DFT results

With DD-PBE0, we obtain for β-gallium(II) sulfide (P63/mmc) (+3% uniaxial strain along [11-20]) a theoretical smallest direct gap of 2.533 eV. Experiment gives unstrained GaS (P63/mmc) a smallest direct gap of 2.79 eV (powder, diffuse reflectance). With HSE06, we obtain for zinc-blende copper(I) bromide a theoretical smallest direct gap of 2.127 eV. Measurements on CuBr (F-43m) find a band gap of 2.94 eV (298 K). Calculations on NaInSeTe (I212121) with HSE06 yield a theoretical smallest direct gap of 2.249 eV. Calculations on CdBeSeTe (Pmm2) with HSE06 yield a theoretical smallest direct gap of 1.848 eV. Calculations on MgCd3S4 (P3m1) with vdW-DF-cx yield a theoretical smallest direct gap of 1.602 eV. With MVS, we obtain for scheelite-type YVO4 (I41/a) a theoretical smallest direct gap of 3.202 eV. As measured, YVO4 (I41/amd) has a band gap of 3.7 eV (host lattice of activated phosphor). Calculations on CuInSSe (I212121) (-0.75% uniaxial strain along [001]) with HSE06 yield a theoretical smallest direct gap of 1.055 eV, a strain energy of 0.175 meV atom⁻¹ and a uniaxial normal stress (compression negative) of -0.330 GPa. As measured, unstrained CuInSSe (alloy, I-42d) has a band gap of 1.2 eV. Calculations on ordered Zn0.5Hg0.5SnO3 (R3) with GW (G₀W₀@r2SCAN) yield a theoretical smallest direct gap of 1.983 eV.